Computed values

Calculations on BeTe in P4_2/mnm with DFT-r2SCAN (remark: without LO-TO splitting) yield an ω_max(Γ) of 504 cm-1. Experiment gives BeTe (F-43m) a highest zone-centre phonon of 461 cm⁻¹ (film, Raman scattering).
With optB86b-vdW, we obtain for ordered In0.5Ga0.5N in R3m (biaxial ε_∥ = -1%, (0001) plane) a calculated minimum direct band gap of 0.200 eV. In the lab, In0.5Ga0.5N (alloy, wurtzite, P63mc) shows a band gap of 1.75 eV (film, 295 K, optical absorption).
Calculations on ordered GaI0.5Cl0.5Br2 in P1 with rev-vdW-DF2 yield a calculated minimum direct band gap of 1.703 eV.
Calculations on AgInGa4TeS3Se4 in Cm with DFT-PBEsol yield an electron effective mass m* of 0.13 mₑ.
Calculations on Cd4SnTe5 in I4/mmm with DFT-HSE06 yield an atomic volume of 28.7 Å^3/atom.
Calculations on Zn2ScGa3O8 in R-3m (lattice fixed to that of Zn2AlGa3O8) with DFT-r2SCAN yield a calculated bandgap energy of 3.68 eV.
With HSE06+BSE, we obtain for MgNb2O6 in C2/m an exciton binding energy (lowest direct state) of 1.109 eV, an excitation energy of the lowest-lying bright excitonic state of 4.428 eV and a n(589 nm) with excitonic effects of 2.171.
Calculations on IrPt3 in Pm-3m (on the lattice of IrRh3) with r2SCAN+rVV10 (remark: doubtful) yield a mean magnitude of the group velocity on the Fermi surface of 4.191 10⁵ m/s.
Calculations on Ni3Si in P6_3/mmc with PET-OMat-S (machine-learned potential) yield an atomic volume of 10.7 Å^3/atom.
Calculations on ordered Mg0.5Cd0.5S0.5Se0.5 in R3m (biaxial ε_∥ = -0.75%, (0001) plane) with DD-RSH-CAM yield a calculated minimum direct band gap of 2.801 eV.
Calculations on ordered Cd0.5Zn0.5GeSb2 in I-4 with DFT-r2SCAN yield an E_f of -0.03 eV/atom.
With MS-B86bl, we obtain for TlSeS in P2_1/c an atomic volume of 31.6 Å^3/atom.
Calculations on BaZn2Al3 in P6/mmm with PET-OMAD-S (machine-learned potential) yield a C44 of 42.41 GPa, a Poisson's ratio from the Hill-averaged bulk and shear moduli of 0.233, a speed of sound (longitudinal, polycrystalline) of 4.837 km/s, a transverse acoustic velocity v_T in polycrystalline form of 2.853 km/s and a Debye temperature from elastic constants of 345.4 K.
Calculations on ZrRhNiCu in Pmmm with DFT-HSE06 yield a compression modulus of 181 GPa.
Calculations on GaBi in Fm-3m with DFT-r2SCAN yield a D_calc of 8.865 g/cm^3, an average distance from each atom to its closest neighbor of 2.966 angstrom, a unit cell dimension a of 5.933 angstrom and a mean bond length between the Bi site and its 6 nearest neighbours of 2.966 angstrom.
With r2SCAN+D3(BJ)-ATM, we obtain for AgCuZn4 in C2/m a mean density of states in a window of roughly ±0.2 eV centred on E_F of 0.200 states/eV per atom.